Computed values

Ta2Nb4CN5 [C2/m], (100) surface, 11.3 Å film | DFT (LDA) | DOS near EF (about ±0.2 eV): 0.332 states/eV per atom
K2SrCd2O4 (010) [C2/m], slab thickness = 7.4 Å | DFT (PBEsol) | electron affinity χ: 2.4 eV
Sn6Ge9Si [Cm], neutral interstitial Ge, simulation box of 32 atoms | DFT (PBEsol) (remark: doubtful: it relaxed to a cell whose proportions differ from the given one's by over 8%) | DOS near EF (about ±0.4 eV): 0.286 states/eV per atom
La5ScZn4, (110) film, ~8 Å thick, outermost Zn replaced by Hg | vdW-DF-C09 | vacuum work function: 2.5 eV
Y8SiTe3Se3 [R-3m], S at the Se position, substituted fraction x = 1/6 | DFT (r2SCAN) | DOS near EF (about ±0.4 eV): 0.424 states/eV per atom
In3NSb2 [I-4m2] | DFT (PBEsol) | DOS near EF (about ±0.2 eV): 0.345 states/eV per atom
KAuBr3 [C2/m] | DFT (r2SCAN) | heat of formation: -1.1 eV/atom
Ba2Au4Zn3Ga [P-4m2], neutral H interstitial defect, 30-atom host supercell, chemical potentials taken from the elemental phases | DFT (r2SCAN) | formation energy: 0.1 eV
LaRuFeP2 [I-4m2] | DFT (LDA) (remark: doubtful: it includes the strain energy of another functional's geometry) | heat of formation: -1.1 eV/atom
Sc3Ni4P4 [C2/m], neutral P vacancy (6-fold site), 33-atom host supercell, chemical potentials taken from the elemental phases | DFT (LDA) (remark: doubtful: it includes the strain energy of another functional's geometry) | formation energy: 4.0 eV
Ti2FeIn (110) [P4/mmm], slab thickness = 6.1 Å | DFT (PBEsol) | γ_surf: 1.7 J m-2
MoRuAl [I4mm] | PET-OMat-S (machine-learned potential) (remark: without LO-TO splitting) | highest Γ-point phonon frequency: 350 cm-1
CaLa2ZrO6 (010) [P21/c], slab thickness = 12.0 Å | r2SCAN+D3(BJ)-ATM | γ_surf: 1.2 J m-2
Pd3Te2Se2 [Cm] | hybrid DFT (HSE06) | mean atomic volume: 21 Å^3/atom
TaRuAu [I4mm], Ni at the Au position, substituted fraction x = 1/9 | DFT (r2SCAN) | substitution energy E_sub: 0.4 eV
ZrTiTe4 [P2/m] | r2SCAN+rVV10 | lattice constant a: 6.643 angstrom | unit cell dimension b: 3.891 angstrom | c: 6.750 angstrom; vs expt.: c = 6.55 Å (X-ray diffraction, on the paper's own axes)